Simulation summary

PbTe (P63/mmc)
functional: DFT (r2SCAN)
average volume per atom: 35 Å3/atom
lab value: PbTe (Fm-3m): volume = 33.60 Å³/atom (diffraction)

FeCu₂Ga₄ (I4/mmm, #139), -3% biaxial strain in the (100) plane, other dimensions held
functional: DFT (PBEsol)
lowest zone-centre optic mode frequency (negative when imaginary): 69.41 cm⁻¹

Hf2ZrNbN4 (Pmmm)
functional: DFT (PBEsol)
electronic density of states near the Fermi level (within about 0.2 eV): 0.329 states/eV per atom
polycrystalline shear modulus in the Voigt-Reuss-Hill approximation: 160.8 GPa
Hill-averaged Young's modulus: 407.3 GPa
ν_VRH: 0.266
polycrystalline longitudinal sound velocity: 6.776 km/s
speed of sound (shear waves, polycrystal): 3.824 km/s

TaNbZnNi (P4mm, #99)
functional: DFT (r2SCAN)
electronic density of states near the Fermi level (within about 0.2 eV): 0.794 states/eV per atom
mean carrier speed at the Fermi energy: 3.467 10⁵ m/s
free-carrier plasma energy averaged over all directions: 5.038 eV
ab-plane unscreened plasma frequency: 5.116 eV
c-axis unscreened plasma energy: 4.880 eV
(ρλ)_avg over directions: 8.948 10⁻¹⁶ Ω m²

HfVSn (I4/mmm, #139)
functional: PET-MAD-S 1.6 (machine-learned potential)
K0: 119 GPa

YLuZrP₃ (Cmcm, #63)
functional: rev-vdW-DF2
calculated bandgap energy: 0.0 eV

YScSeS (Cm, #8)
functional: DFT (PBEsol)
average volume per atom: 20 Å3/atom

AlGa₃P₂Sb₂ (C2, #5)
functional: hybrid DFT (HSE06)
calculated bandgap energy: 1.6 eV

Hf₂V₂CN₃ (Pmm2, #25)
functional: hybrid DFT (HSE06)
calculated bandgap energy: 0.0 eV

ScAu₂Zn (Fm3̄m, #225)
functional: optB88-vdW
formation energy: -0.7 eV atom⁻¹

YScN₂ (Pmmn, #59)
functional: N12
polycrystalline shear modulus in the Voigt-Reuss-Hill approximation: 137.3 GPa
Hill-averaged Young's modulus: 331.4 GPa
ν_VRH: 0.207
polycrystalline longitudinal sound velocity: 8.344 km/s
speed of sound (shear waves, polycrystal): 5.073 km/s
θD from the mean sound velocity: 717.2 K

Ba₃Lu₄O₉ (R3, #146), +1.5% uniaxial strain along [1-100], other dimensions held
functional: hybrid DFT (HSE06)
calculated smallest direct gap: 4.928 eV
lab value: unstrained Ba3Lu4O9 (R3): band gap = 5.64 eV (powder, diffuse reflectance)